{"formula": "As1 Ca1 Cd1 Cl1", "sg": "P-6m2", "xc": "PET-OMat-S+D3(BJ) (machine-learned potential)", "V/N [Å3/atom]": 28.2}
{"formula": "In1 N3 Sc1 Y1", "sg": "P2/m", "xc": "GGA-PBEsol", "V/N [Å3/atom]": 12.7}
{"formula": "Bi2 O2 Se1", "sg": "I4/mmm", "xc": "LDA", "V/N [Å3/atom]": 17.8, "experimental value": "volume = 18.49 Å³/atom (diffraction)"}
{"formula": "ordered Sc0.6In0.4N", "sg": "Immm", "xc": "GGA-PBEsol", "V/N [Å3/atom]": 11.8}
{"formula": "In2 Te5", "sg": "Cmc21", "xc": "r2SCAN+D3(BJ)", "V/N [Å3/atom]": 35.1, "experimental value": "In2 Te5 (C2/c): volume = 35.19 Å³/atom (diffraction)"}
{"formula": "C5 Ge1 Si4 Sn2", "sg": "Cm", "xc": "PET-OMAD-S (machine-learned potential)", "V/N [Å3/atom]": 13.5}
{"formula": "C5 Si4 Ta1", "sg": "Cm", "xc": "GFN1-xTB (tight binding)", "V/N [Å3/atom]": 11.8}
{"formula": "luzonite-type InGa3P4", "sg": "P-43m", "xc": "RPBE", "V/N [Å3/atom]": 23.1}
{"formula": "Fe1 Li1 O2", "sg": "R-3m", "xc": "GGA-PBEsol", "V/N [Å3/atom]": 7.9}
{"formula": "Mo1 S6 W2", "sg": "Cm", "xc": "PBE+D3(BJ)", "V/N [Å3/atom]": 17.3}
{"formula": "MgZnGa4O8", "sg": "F-43m", "xc": "GGA-PBE", "V/N [Å3/atom]": 10.8}
{"formula": "vacancy-ordered double perovskite Cs2SnCl6", "xc": "GGA-PBEsol", "V/N [Å3/atom]": 30.9, "experimental value": "volume = 30.78 Å³/atom (diffraction)"}
{"formula": "AuCdSb", "sg": "F-43m", "xc": "PET-OMat-S (machine-learned potential)", "V/N [Å3/atom]": 25.1}
{"formula": "Al3 N4 Y1", "sg": "Cmmm", "xc": "PET-OMat-S (machine-learned potential)", "V/N [Å3/atom]": 10.1}
{"formula": "Ba1 Bi3 Sb3 Sr1", "sg": "P-4m2", "xc": "GGA-PBE", "V/N [Å3/atom]": 32.2}
{"formula": "C1 N4 Ta2 V3", "sg": "I4/mmm", "xc": "PET-MAD-S 1.6 (machine-learned potential)", "V/N [Å3/atom]": 9.6}